Computed values

When Pd$_{2}$Sc$_{3}$Zr in P4/mmm is calculated with r²SCAN, the calculated energy gap is 0.00 eV.
When AlPd$_{7}$ in Fm$\bar{3}$m is calculated with rev-vdW-DF2, the volume per atom is 15.0 A^3/atom.
We ran MEAM (force field) on Co$_{2}$MnNi$_{3}$ in Amm2 and found that its volume per atom is 11.2 A^3/atom.
We ran r²SCAN on C$_{4}$TaW$_{2}$Zr in C2/m (at p = 4.5 GPa) and found that its calculated energy gap is 0.00 eV.
We ran r²SCAN on Fe$_{2}$NiSe$_{4}$ in C2/m (remark: doubtful) and found that its unit cell dimension a is 12.91 angstrom, its b-axis length is 3.514 angstrom, its c is 6.246 angstrom, its mass density is 6.492 g/cm³, its avg. NN distance r$_{NN}$ is 2.473 angstrom and its β angle of the conventional unit cell is 118.6 degrees. Experiment gives it b = 3.54 Å (X-ray diffraction, on the paper's own axes).
When CuMnSi in Cm is calculated with HSE, the mean density of states in a window of roughly ±0.4 eV centred on E$_{F}$ is 0.300 states/eV per atom, the spin polarisation of the electronic states near the Fermi level is -14.73 % and the maximum spin magnetic moment on a single atom is 3.377 μB.
We ran MACE-MPA-0 (machine-learned potential) on ordered Ga$_{0.2}$In$_{0.8}$As$_{0.2}$Sb$_{0.8}$ in Cm and found that its arithmetic mean of the Voigt and Reuss shear moduli is 19.38 GPa, its Young's modulus E in the Hill approximation is 50.67 GPa, its Hill-averaged Poisson ratio is 0.307, its empirically predicted hardness H$_{V}$ is 2.927 GPa, its polycrystalline longitudinal elastic wave velocity v$_{l}$ is 3.588 km s⁻¹ and its polycrystalline transverse sound velocity is 1.893 km s⁻¹.
When fluorite-type purple plague (+4.5% [001]/[110] shear strain) is calculated with GGA-PBEsol, the calculated energy gap is 0.00 eV. Experimentally, unstrained AuAl2 (Fm-3m) has a band gap of 0 eV (a metal, no gap).
When BaPb3O4 in P-62c is calculated with WC, the volume per atom is 20.4 A^3/atom.
We ran HSE on ordered KZr$_{0.5}$Ti$_{0.5}$O$_{3}$ in Cm (+0.8% [100] uniaxial strain) and found that its distance from O to its farthest first-shell neighbor is 2.131 angstrom and its average transverse strain is -0.215 %.
We ran HSE on Zr2CoSi3 in P63/mmc and found that its calculated energy gap is 0.00 eV.
We ran r2SCAN+D3(BJ) on Hf$_{2}$S$_{2}$Se$_{4}$V in P$\bar{3}$m1 (+0.8% [0001] uniaxial strain) and found that its total magnetic moment per atom is 0.12 μ_B/atom.